Formula & Symmetry & Functional & Result & experiment \\
\hline
Zr3MnN & Pm-3m & r2SCAN & magnetic moment 0.68 μB per atom & - \\
monoclinic NiS$_{2}$O$_{7}$ & C2, #5 & r2SCAN+U & magnetic moment 0.00 μB per atom & - \\
monoclinic K$_{2}$Na$_{3}$AuO$_{4}$ & C2/m, #12 & r2SCAN+rVV10 & density 4.17 g/cm³; energy above competing phases 7 meV/atom; cohesive energy 3.30 eV/atom & - \\
rhombohedral Bi$_{4}$Fe$_{6}$O$_{15}$ & R3m, #160 & r2SCAN+rVV10 & density 6.15 g/cm³; cohesive energy 4.76 eV/atom & - \\
LiCdP & Pnma & r2SCAN & formation energy -0.52 eV per atom & - \\
hexagonal ScPtSi & P-62m, #189 & PBE & volume 16.4 Å³ per atom & - \\
monoclinic ordered AgTe$_{0.5}$S$_{1.5}$ & Cc, #9 & r2SCANh & volume 23.8 Å³ per atom & volume 22.90 Å³/atom (diffraction) \\
tetragonal FeNi$_{2}$Zn & I4/mmm, #139 & r2SCAN & magnetic moment 1.03 μB per atom & - \\